Computed values

Bi3CoMn [Cmmm] was studied in optPBE-vdW, where its net magnetic moment μ equals 0.78 Bohr magnetons per atom.

inverse Heusler CoFe2Si [F-43m] (+3% biaxial strain in (001), no Poisson relaxation) was studied in HSE12s (remark: doubtful: the run may have ended in a false, metastable or unconverged electronic or spin state), where its net magnetic moment μ equals 1.90 Bohr magnetons per atom. Experiment gives unstrained CoFe2Si (inverse Heusler Xa (Hg2CuTi type), F-43m) a saturation moment per atom of 1.248 μB.

Within hybrid DFT (HSE06), Cu3Ni4Co [Cmmm] (keeping the CoNi4Ag3 lattice) is found to have a net magnetic moment μ of 0.75 Bohr magnetons per atom.

Within DFT (r2SCAN), Co3P [I-4] is found to have a net magnetic moment μ of 0.94 Bohr magnetons per atom.